Calculations on CMoNNb (No. 160) (pressurized to 10 GPa) with PET-OMAD-S (machine-learned potential) yield a volume per atom of 10.2 A^3/atom.

With HISS, we obtain for ordered Ba₀.₅Ca₀.₅O (No. 194) an elastic stiffness coefficient c13 of 49.90 GPa, an elastic stiffness coefficient c33 of 202.0 GPa, an elastic stiffness coefficient c44 of 48.05 GPa, a polycrystalline Poisson's ratio ν (Hill average) of 0.272, a longitudinal wave velocity of the polycrystalline aggregate of 5.639 km s⁻¹ and a polycrystalline transverse sound velocity of 3.158 km s⁻¹.

With DD-PBE0, we obtain for rock-salt BaO (Fm-3m) (+1.5% shear strain between [001] and [110]) a computed smallest valence-to-conduction band gap at the same k-point of 3.942 eV. Experiment gives unstrained BaO (NaCl type, Fm-3m) a smallest direct gap of 3.98 eV (single crystal, 2 K, direct gap at X point).

With GGA-PBEsol, we obtain for Br₆MgSn (No. 148) ((0001) biaxial strain, ε = +1.5%) an elastic strain energy of 1.265 meV/atom and a direction-averaged in-plane stress σ_ip (positive for tension) of 0.456 GPa.

With rVV10, we obtain for Cl₂OOs (No. 71) a volume per atom of 18.7 A^3/atom.

Calculations on Cl₆Rb₂Sn (No. 164) with r2SCAN+rVV10 yield a formation energy of -1.81 eV/atom. As measured, Cl6Rb2Sn (Fm-3m) has a formation enthalpy of -1529 kJ/mol (powder, 298 K, solution calorimetry).

With revTPSS, we obtain for Ta3W2 (I4/mmm) a DOS within ~0.2 eV of E_F of 0.877 states/eV per atom.

Calculations on Ti4RhCu3 (P4mm) with r2SCAN-L yield a computed bandgap of 0.00 eV.

With r2SCAN+D3(BJ), we obtain for 1T-Se₂Sn ((0001) biaxial strain, ε = -1.5%) an out-of-plane strain ε_⊥ for the (0001) orientation of 1.245 %.

Calculations on Ca₃GaO (No. 221) with v2-sregTM yield a DOS within ~0.2 eV of E_F of 0.719 states/eV per atom.

Calculations on Cd3Sn2ZnO6 (C2) with DD-RSH-CAM yield a computed bandgap of 2.62 eV.

With DD-r2SCANH, we obtain for AlB₂GaInN₅ (No. 8) ((001) biaxial strain, ε = -0.8%) a computed smallest valence-to-conduction band gap at the same k-point of 3.749 eV.

With GGA-PBEsol, we obtain for MgZnCuInS4 (I-4) (remark: doubtful) a mean clamped-ion dielectric constant of 7.005 and a directionally averaged long-wavelength refractive index of 2.647.

With SevenNet-0 (machine-learned potential), we obtain for Ta3NbCo4Ge4 (P-43m) a bulk modulus K of 148 GPa.

Calculations on Ba2ZrTiO6 (Fm-3m) with r²SCAN yield a volume per atom of 13.7 A^3/atom.

Calculations on HfO₄Si (No. 141) ((001) biaxial strain, ε = -3%) with PET-OMat-S+D3(BJ) (machine-learned potential) yield an average κ_L at room temperature of 17.92 W/m-K, a phonon thermal conductivity perpendicular to the c-axis at room temperature of 17.95 W/m-K, a c-axis lattice thermal conductivity at room temperature of 17.86 W/m-K and an orientation-averaged phonon thermal conductivity at room temperature for isotopically pure material of 18.06 W/m-K. When unstrained HfO4Si (I41/amd) is measured, the thermal conductivity is 11 W/(m K) (polycrystal, 295 K) and the thermal conductivity is 13.3 W/(m K) (polycrystal, 97.6% dense, 303 K, laser flash and hot disk).

With HSE06, we obtain for LiLaCoAl2 (P4/mmm) a computed bandgap of 0.00 eV.

With r²SCAN, we obtain for BaGa₂LaZn₂ (No. 164) a resistivity ρ at 300 K of 48.4 μΩ·cm.

With GGA-PBEsol, we obtain for F₃Na₃O₃W (No. 146) ([0001] axis strained uniaxially by -1.2%) an elastic strain energy of 0.321 meV/atom and a tension-positive uniaxial stress of -0.639 GPa.

With r²SCAN, we obtain for Lu₂S₂Te (No. 71) (remark: doubtful) an average κ_L at room temperature of 5.365 W/m-K and an orientation-averaged phonon thermal conductivity at room temperature for isotopically pure material of 5.403 W/m-K.

Calculations on Ag2HfI6 (R-3) with vdW-DF yield a hole effective mass m_h* harmonically averaged over directions of 0.968 m0.

With GGA-PBEsol, we obtain for Cs2InScS4 (P-3m1) a lowest zone-centre optic mode frequency (negative when imaginary) of 45.08 cm^-1, a mean clamped-ion dielectric constant of 6.058, a directionally averaged long-wavelength refractive index of 2.461 and a Δn (n_e − n_o) of -0.180.

Calculations on Pb₅S₂Se₂Te (No. 160) ([0001] axis strained uniaxially by +2%) with HISS yield a lowest zone-centre optic mode frequency (negative when imaginary) of 21.22 cm^-1.

With GGA-PBEsol, we obtain for AgAsSc₂Se₂ (No. 119) (ε = +3% along [100], all other strain components zero) an ε_s of 11.4.

Calculations on Au₂CuV (No. 119) with MACE-MPA-0 (machine-learned potential) (remark: not the ground state) yield a lowest zone-centre optic mode frequency (negative when imaginary) of 105.3 cm^-1.

Calculations on Ga₄S₂SeTe (No. 8) (biaxially strained by +2% in the (100) plane, cell otherwise fixed) with HSE06+D3(BJ) (remark: without LO-TO splitting) yield a highest phonon wavenumber at q = 0 (without LO–TO splitting) of 341 cm^-1.

Calculations on chalcopyrite AgGaS2 (I-42d) (-1.5% biaxial strain in the (110) plane) with HSE06 yield a computed bandgap of 2.29 eV. Experiment gives unstrained AgGaS2 (I-42d) a band gap of 2.73 eV.

Calculations on MgPdZnZr (No. 216) with r²SCAN yield a lattice parameter a of 6.517 Å, a density ρ of 6.896 g/cm³ and an avg. NN distance r_NN of 2.822 Å.

With r²SCAN, we obtain for InSn3 (I4/mmm) a computed bandgap of 0.00 eV.

With LAK, we obtain for MoSiV₂ (No. 131) a DOS within ~0.2 eV of E_F of 0.577 states/eV per atom.

With DD-PBE0, we obtain for Al₂InN₄Sc (No. 12) a computed smallest valence-to-conduction band gap at the same k-point of 3.087 eV.

With r²SCAN, we obtain for Al₂InN₃ (No. 36) a computed bandgap of 2.78 eV.